- Pd4P (I41/a), (001) surface, 8.3 Å film: r2SCAN surface energy 1.55 J/m²
- BaO6Br2 (C2/c), neutral Br vacancy, 36-atom cell: PBEsol net spin moment of the cell 1 μB, largest spin moment on one atom 0.305 μB
- SnAl₄Pt₃La₂ (P4̄m2), neutral Al vacancy defect (v_Al) (site 3 of 3), 30-atom cell, from the pure elements: PBEsol formation energy 1.06 eV
- SrCa8Pd6 (R-3): r2SCAN formation energy -0.55 eV per atom
- NiSeO4 (Cmcm), S substituting for Se, 1 in 6: r2SCAN net spin moment of the cell 12 μB, largest spin moment on one atom 1.713 μB
- PtCo₂W (I4̄m2), (100) slab, 3.7 Å film: PBEsol+DMFT calculated band gap 0.00 eV
- Ti₄HfC₂N₃ (R3m), Ti-site Sn (Sn_Ti) (site 3 of 4), 1 in 16: r2SCAN+SOC density of states within about 0.4 eV of the Fermi level 0.325 states/eV per atom
- Zr3C2Sn (P63/mmc), neutral Zr vacancy (6-fold site), 36-atom cell: SG4 density of states within about 0.4 eV of the Fermi level 0.302 states/eV per atom
- Ti₃C₂Si (P6₃/mmc), Ti-site La (La_Ti) (6-fold site), 16.7% La: r2SCAN density of states within about 0.4 eV of the Fermi level 0.256 states/eV per atom
- PtV2Se6 (C2/m), sheet, 1 layer: rVV10 work function 5.43 eV
- Ba2CrNbO6 (Fm-3m): r2SCAN (remark: not the ground state) largest spin moment on one atom 2.536 μB
- CdMg3ZnO5 (P1): PBEsol calculated band gap 1.74 eV
- MoSi3C4 (Cm): HSE06 density of states within about 0.2 eV of the Fermi level 0.117 states/eV per atom
- Cd₅STe₂Se₂ (Cm): HSE06 calculated band gap 0.00 eV
- InTaO4 (C2/m): SevenNet-l3i5 (machine-learned potential) formation energy -2.33 eV per atom
- Au₈Pd₈PtRuBa₆ (P2): PBEsol volume 20.7 Å³ per atom
- W₂Ba₃O₉ (R3̄c): HSE06 lattice constant a 10.16 Å, lattice constant c 14.08 Å, density 7.310 g/cm³, mean distance to the nearest neighbour 2.081 Å, mean distance from W to its 3 nearest neighbours 1.809 Å; vs measured: a = 10.13, c = 13.96 Å (diffraction)
- ζ-Sn₃Cu₁₀ (P6₃/m), Cu-site Ni (Ni_Cu) (site 2 of 4), 1 in 20: SevenNet-l3i5 (machine-learned potential) substitution energy -0.14 eV
- TlCaSbCl₆ (P312), (112̄0) slab, 3.5 Å film: mBEEF (remark: doubtful: it includes the strain energy of another functional's geometry) surface energy 0.23 J/m²
- WNb₂ (I4/mmm), (001) slab, 14.6 Å film: SG4 density of states within about 0.2 eV of the Fermi level 1.095 states/eV per atom
- Hf₃S₃Se₂Te (P3m1), neutral Se antisite on the Te site (Se_Te), 36-atom cell, from the pure elements: HSE06+D3(BJ) (remark: doubtful: it includes the strain energy of another functional's geometry) formation energy -0.82 eV
- AgNi₂Si (P4/mmm), (110) slab, 3.9 Å film: PBEsol calculated band gap 0.00 eV
- Ni₁₂CoFe₃ (P4/mmm): r2SCAN+rVV10 density of states within about 0.4 eV of the Fermi level 0.724 states/eV per atom, spin polarisation near the Fermi level -62.21 %, largest spin moment on one atom 3.201 μB
- cubic NaO₃Cl, Na-site Mg (Mg_Na), 1 in 8: AM05 (remark: doubtful: it includes the strain energy of another functional's geometry) substitution energy 1.90 eV